[GGA-PBEsol] Cr2Mn in #12, +3% biaxial strain in the (010) plane: volume = 11.3 Å3/atom
[LDA] CdAsI in #11, +1.5% biaxial strain in the (001) plane: near-Fermi-level density of states (DOS, window half-width ≈ 0.2 eV) = 0.186 states/eV per atom, strain-induced change in total energy = 1.935 meV per atom, direction-averaged in-plane stress σip (positive for tension) = 0.651 GPa
[HSE06] K2TaNbO6 in #160: volume = 12.8 Å3/atom
[HSE06] tricopper phosphide (Cu3P) in #221: volume = 21.4 Å3/atom [measured: Cu3P (P63cm): volume = 12.48 Å³/atom (diffraction)]
[HSE06] Sr2LuSbO6 in #12: calculated direct band gap = 5.561 eV
[HSE06] Hg2Cd6S7Se in #156, -1% biaxial strain in the (11-20) plane: εzz (z normal to the (11-20) plane) = 1.060 %
[SevenNet-l3i5 (machine-learned potential)] Sr2Cu2ZrSe5 in #12, +1.5% uniaxial strain along [010]: volume = 24.0 Å3/atom
[MACE-MPA-0 (machine-learned potential)] Ag4Pt in #166: volume = 17.2 Å3/atom
[r²SCAN] Ba4PtAu in #12: volume = 48.2 Å3/atom
[LAK] BaLu2O4 in Fd-3m: calculated direct band gap = 3.766 eV
[GGA-PBEsol] Ru3Pt2NiAl2 in P4/mmm: formation energy per atom = -0.25 eV per atom
[GGA-PBEsol] HfPdSi in #62, +1.5% biaxial strain in the (001) plane: volume = 16.1 Å3/atom [measured: unstrained HfPdSi (Pnma): volume = 16.05 Å³/atom (diffraction)]
[r²SCAN] Ti7Nb6 in #166: ρ_calc = 6.312 g cm⁻³, mean nearest-neighbour (NN) spacing = 2.729 Å, lattice constant a = 5.278 Å, cell parameter along the c axis = 29.20 Å, mean distance between the niobium site and the 12 closest atoms = 2.898 Å
[MACE-MPA-0 (machine-learned potential)] BaSr2Zn3O6 in C2: volume = 16.4 Å3/atom
[GGA-PBEsol] Mg2Pt9Ir in #123 (remark: without LO-TO splitting): maximum zone-center phonon frequency (no LO-TO splitting) = 294 cm⁻¹
[HSE06] Mg3HfCo8 in P3m1: calculated electronic band gap = 0.00 eV
[r²SCAN] Cs4K2SbP in #187: volume = 46.7 Å3/atom
[r²SCAN] InGaAl5P7 in R3m: GH = 48.97 GPa, aggregate Young's modulus Y (VRH) = 123.5 GPa, stiffness matrix element C11 = 160.3 GPa, stiffness matrix element C12 = 53.45 GPa, stiffness matrix element C13 = 43.88 GPa
[PET-MAD-S 1.6 (machine-learned potential)] CV2 in P-3m1, +1.2% uniaxial strain along [0001]: volume = 10.8 Å3/atom [measured: unstrained CV2 (Pbcn): volume = 10.99 Å³/atom (diffraction)]
[HSE06] Zr2TiZn3 in P4/mmm: formation energy per atom = -0.25 eV per atom
[MACE-MPA-0 (machine-learned potential)] BaFePtP2 in F222: Debye temperature (elastic) = 275.0 K
[Stillinger-Weber (force field)] HgZn6Te7 in #119 (remark: without LO-TO splitting): maximum zone-center phonon frequency (no LO-TO splitting) = 277 cm⁻¹
[vdW-DF-cx] Ag2InSeS2 in #9 (remark: doubtful: it includes the strain energy of another functional's geometry): formation energy per atom = -0.25 eV per atom
[HSE06] Cs2TlCl5 in #107, -0.75% uniaxial strain along [110]: average electron effective mass = 0.71 m_e
[GW (G₀W₀@r2SCAN)] SbSe2 in C2/m, +1% biaxial strain in the (001) plane: calculated electronic band gap = 1.18 eV
[PET-MAD-S 1.6 (machine-learned potential)] Cr5B3 in #140, -1.5% biaxial strain in the (001) plane: strain-induced change in total energy = 6.634 meV per atom, direction-averaged in-plane stress σip (positive for tension) = -8.034 GPa
[MACE-MPA-0+D3(BJ) (machine-learned potential)] PbH4 in #217: formation energy per atom = 0.42 eV per atom
[GGA-PBEsol] Fr4ZnP2 in #166: calculated electronic band gap = 0.37 eV
[GGA-PBEsol] TiWNi2Si2 in #11, at 10 GPa: near-Fermi-level density of states (DOS, window half-width ≈ 0.4 eV) = 0.601 states/eV per atom
[PBEsol+DMFT] Mn3Pt7 in C2/m, -3% uniaxial strain along [010]: largest screened d-shell local moment in the paramagnetic phase = 3.943 μB, largest unscreened (instantaneous) d-shell local moment = 4.046 μB
[r2SCAN+D3(BJ)] SnSiSSe3 in #11: volume = 23.2 Å3/atom
[HSE06] Ir5Ni3 in #119, -2.4% biaxial strain in the (001) plane, other dimensions held: near-Fermi-level density of states (DOS, window half-width ≈ 0.2 eV) = 0.898 states/eV per atom, strain-induced change in total energy = 36.37 meV per atom, direction-averaged in-plane stress σip (positive for tension) = -20.33 GPa